First-principles data

Calculations on YAu2Cd (Fm-3m) with anisotropic Eliashberg theory in PBEsol yield an anisotropic Eliashberg Tc of 1.9 K.
With anisotropic Eliashberg theory in PBEsol, we obtain for ScNb3In2C2 (P3m1) an anisotropic Eliashberg Tc of 0.0 K.
With anisotropic Eliashberg theory in PBEsol, we obtain for δ-AuSn an anisotropic Eliashberg Tc of 0.5 K. When it is measured, the superconducting temperature is 1.25 K (B8_1).
Calculations on Rh3InPbS2 (R-3m, rhombohedral) with anisotropic Eliashberg theory in PBEsol yield an anisotropic Eliashberg Tc of 0.0 K.
Calculations on TlBi2 (Cmmm) with anisotropic Eliashberg theory in PBEsol yield an anisotropic Eliashberg Tc of 4.6 K. As measured, TlBi2 (P6/mmm) has a superconducting temperature of 6.2 K (by resistivity, magnetisation and heat capacity, on a polycrystal).
With anisotropic Eliashberg theory in PBEsol, we obtain for Cu3Au-type TiIr3 an anisotropic Eliashberg Tc of 0.4 K.
Calculations on Li2HgPb (P4/mmm, tetragonal) with anisotropic Eliashberg theory in PBEsol yield an anisotropic Eliashberg Tc of 1.9 K.
With anisotropic Eliashberg theory in PBEsol, we obtain for LiTa2S4 (P-3m1) an anisotropic Eliashberg Tc of 0.8 K.